DFT results

RhKTe2 in No. 164; r2SCAN meta-GGA; lattice constant a: 4.100 Å; lattice constant c: 7.766 Å; density: 5.834 g/cm³; mean distance to the nearest neighbour: 2.901 Å
InAlN2 in Pmn21; r2SCAN meta-GGA; lattice constant a: 3.295 Å; lattice constant b: 5.858 Å; lattice constant c: 5.281 Å; density: 5.533 g/cm³; mean distance to the nearest neighbour: 1.946 Å
MgHgTe2 in P3m1, at 3 GPa; r2SCAN meta-GGA; lattice constant a: 4.515 Å; lattice constant c: 7.349 Å; density: 6.145 g/cm³; mean distance to the nearest neighbour: 2.750 Å; shortest distance from Hg to its first shell of neighbours: 2.788 Å; longest distance from Hg to its first shell of neighbours: 2.792 Å
MoHfSi2C4 in No. 156, -2% isotropic strain within the (0001) plane; r2SCAN meta-GGA; lattice constant a: 3.160 Å; lattice constant c: 11.09 Å; density: 6.560 g/cm³; mean distance to the nearest neighbour: 1.935 Å; shortest distance from Si to its first shell of neighbours: 1.847 Å; longest distance from Si to its first shell of neighbours: 1.924 Å
WV2O8 in No. 8; r2SCAN meta-GGA; lattice constant a: 18.97 Å; lattice constant b: 3.664 Å; density: 4.813 g/cm³; mean distance to the nearest neighbour: 1.726 Å; β of the conventional cell: 90.12 °
AlNaP2Se6 in No. 5; HSE06+D3; lattice constant a: 6.402 Å; lattice constant b: 11.10 Å; lattice constant c: 7.217 Å; density: 3.951 g/cm³; mean distance to the nearest neighbour: 2.310 Å; β of the conventional cell: 106.2 °
V2CuO6 in No. 2; HSE06 hybrid DFT; lattice constant a: 3.597 Å; lattice constant b: 5.068 Å; lattice constant c: 6.794 Å; density: 3.668 g/cm³; mean distance to the nearest neighbour: 1.718 Å; shortest distance from V to its first shell of neighbours: 1.629 Å; vs observed: a = 3.543 Å (diffraction, on the paper's own axes)
BeAgVO4 in I-4; r2SCAN meta-GGA; lattice constant a: 4.881 Å; lattice constant c: 7.596 Å; density: 4.254 g/cm³; mean distance to the nearest neighbour: 1.744 Å
MgBa2B2O6 in No. 166; r2SCAN meta-GGA; lattice constant a: 5.352 Å; lattice constant c: 16.57 Å; density: 5.050 g/cm³; mean distance to the nearest neighbour: 1.698 Å; mean distance from B to its 3 nearest neighbours: 1.386 Å; vs observed: a = 5.343, c = 16.52 Å (X-ray diffraction)
Sn2Pb4SeTe5 in No. 156; r2SCAN meta-GGA; lattice constant a: 4.539 Å; lattice constant c: 22.25 Å; density: 7.460 g/cm³; mean distance to the nearest neighbour: 3.185 Å
CuIr2Ta in No. 139; r2SCAN meta-GGA; lattice constant a: 4.012 Å; lattice constant c: 7.181 Å; density: 18.07 g/cm³; mean distance to the nearest neighbour: 2.692 Å; shortest distance from Ir to its first shell of neighbours: 2.692 Å; longest distance from Ir to its first shell of neighbours: 2.837 Å
CoAuNa2O4 in No. 8; HSE06 hybrid DFT; lattice constant a: 5.641 Å; lattice constant b: 3.673 Å; lattice constant c: 11.07 Å; density: 5.295 g/cm³; mean distance to the nearest neighbour: 1.977 Å; shortest distance from Na to its first shell of neighbours: 2.315 Å
rock-salt SnTe in Fm-3m; r2SCAN meta-GGA; lattice constant a: 6.369 Å; density: 6.333 g/cm³; mean distance to the nearest neighbour: 3.184 Å; mean distance from Sn to its 6 nearest neighbours: 3.184 Å; vs observed: a = 6.298 Å (cubic), density = 6.445 g/cm³ (cubic, 298 K)
Zn2AuY2Tb in No. 164; GGA-PBEsol; lattice constant a: 4.999 Å; lattice constant c: 6.115 Å; density: 8.337 g/cm³; mean distance to the nearest neighbour: 2.995 Å
MoLuO4Br in No. 2, +1.6% axial strain in the [001] direction; HSE06 hybrid DFT; lattice constant a: 5.953 Å; lattice constant b: 6.549 Å; lattice constant c: 7.054 Å; density: 5.616 g/cm³; mean distance to the nearest neighbour: 1.979 Å; shortest distance from O to its first shell of neighbours: 1.738 Å
RbCdCl3 in P63/mmc; HSE06 hybrid DFT; lattice constant a: 7.295 Å; lattice constant c: 6.560 Å; density: 3.342 g/cm³; mean distance to the nearest neighbour: 2.840 Å; shortest distance from Cl to its first shell of neighbours: 2.638 Å; longest distance from Cl to its first shell of neighbours: 2.638 Å
Cd2SeTe in R3m; r2SCAN meta-GGA; lattice constant a: 4.490 Å; lattice constant c: 22.00 Å; density: 5.596 g/cm³; mean distance to the nearest neighbour: 2.704 Å; shortest distance from Se to its first shell of neighbours: 2.655 Å; longest distance from Se to its first shell of neighbours: 2.709 Å
Mo4S7Te in No. 160; GGA-PBEsol; lattice constant a: 6.948 Å; lattice constant c: 15.92 Å; density: 5.508 g/cm³; mean distance to the nearest neighbour: 2.415 Å
HBr phase III, under 1 GPa; HSE06+D3; lattice constant a: 6.146 Å; lattice constant b: 5.128 Å; lattice constant c: 5.395 Å; density: 3.161 g/cm³; mean distance to the nearest neighbour: 1.443 Å; vs observed: HBr (Cmc21): a = 6.12, b = 5.44, c = 5.614 Å (diffraction, on the paper's own axes); HBr (cubic, Fm-3m) at ambient pressure: density = 2.78 g/cm³ (100 K)
AlB2N3 in No. 156, under 10 GPa; r2SCAN meta-GGA; lattice constant a: 2.721 Å; lattice constant c: 6.703 Å; density: 3.502 g/cm³; mean distance to the nearest neighbour: 1.579 Å; shortest distance from B to its first shell of neighbours: 1.510 Å; longest distance from B to its first shell of neighbours: 1.656 Å
PdCu4 in I4/m, +2.25% uniaxial strain along [001]; r2SCAN meta-GGA; lattice constant a: 5.711 Å; lattice constant c: 3.757 Å; density: 9.775 g/cm³; mean distance to the nearest neighbour: 2.509 Å; shortest distance from Pd to its first shell of neighbours: 2.578 Å; longest distance from Pd to its first shell of neighbours: 2.610 Å
MgSbSe2I in No. 12, -1.6% axial strain in the [100] direction; r2SCAN meta-GGA; lattice constant a: 13.33 Å; lattice constant b: 4.073 Å; lattice constant c: 10.38 Å; density: 5.081 g/cm³; mean distance to the nearest neighbour: 2.703 Å; shortest distance from I to its first shell of neighbours: 2.842 Å
InFe2B2 in No. 65; r2SCAN meta-GGA; lattice constant a: 2.939 Å; lattice constant b: 12.27 Å; lattice constant c: 2.885 Å; density: 7.920 g/cm³; mean distance to the nearest neighbour: 2.066 Å
NiIrW2 in No. 47; r2SCAN meta-GGA; lattice constant a: 2.719 Å; lattice constant b: 3.879 Å; lattice constant c: 5.339 Å; density: 18.24 g/cm³; mean distance to the nearest neighbour: 2.642 Å; mean distance from W to its 12 nearest neighbours: 2.711 Å
Ge9C in R3m, +1.6% uniaxial strain along [0001]; r2SCAN meta-GGA; lattice constant a: 3.874 Å; lattice constant c: 48.32 Å; density: 5.280 g/cm³; mean distance to the nearest neighbour: 2.320 Å; shortest distance from Ge to its first shell of neighbours: 1.999 Å; longest distance from Ge to its first shell of neighbours: 2.487 Å
scheelite-type VLuO4 in No. 88, under 20 GPa; HSE06 hybrid DFT; lattice constant a: 4.829 Å; lattice constant c: 10.59 Å; density: 7.799 g/cm³; mean distance to the nearest neighbour: 1.779 Å; shortest distance from V to its first shell of neighbours: 1.689 Å; longest distance from V to its first shell of neighbours: 1.689 Å; vs observed: VLuO4 (zircon-type, I41/amd): density = 6.266 g/cm³ (single crystal, 296 K, X-ray density, single-crystal X-ray diffraction)
GaInS2 in No. 160, -2% isotropic strain within the (0001) plane; r2SCAN+D3(BJ); lattice constant a: 3.638 Å; lattice constant c: 24.25 Å; density: 4.457 g/cm³; mean distance to the nearest neighbour: 2.409 Å; shortest distance from Ga to its first shell of neighbours: 2.344 Å; longest distance from Ga to its first shell of neighbours: 2.613 Å
Ge5SSe3Te in No. 160; r2SCAN meta-GGA; lattice constant a: 3.945 Å; lattice constant c: 53.48 Å; density: 5.249 g/cm³; mean distance to the nearest neighbour: 2.642 Å; shortest distance from Te to its first shell of neighbours: 2.757 Å; longest distance from Te to its first shell of neighbours: 3.269 Å
Zn4Si3GeN8 in No. 1, under 3 GPa; r2SCAN meta-GGA; lattice constant a: 5.039 Å; lattice constant b: 5.261 Å; lattice constant c: 6.267 Å; density: 5.302 g/cm³; mean distance to the nearest neighbour: 1.813 Å; shortest distance from Si to its first shell of neighbours: 1.732 Å
MoN2 in No. 194, under 15 GPa; r2SCAN meta-GGA; lattice constant a: 2.867 Å; lattice constant c: 7.670 Å; density: 7.542 g/cm³; mean distance to the nearest neighbour: 1.599 Å; shortest distance from N to its first shell of neighbours: 1.366 Å; longest distance from N to its first shell of neighbours: 1.366 Å
Cr8Mo in No. 139; r2SCAN meta-GGA; lattice constant a: 8.614 Å; lattice constant c: 2.876 Å; density: 7.969 g/cm³; mean distance to the nearest neighbour: 2.436 Å
Ba2CaSnSe4 in P2/m; r2SCAN meta-GGA; lattice constant a: 7.722 Å; lattice constant b: 4.471 Å; lattice constant c: 7.780 Å; density: 4.911 g/cm³; mean distance to the nearest neighbour: 3.107 Å; β of the conventional cell: 109.4 °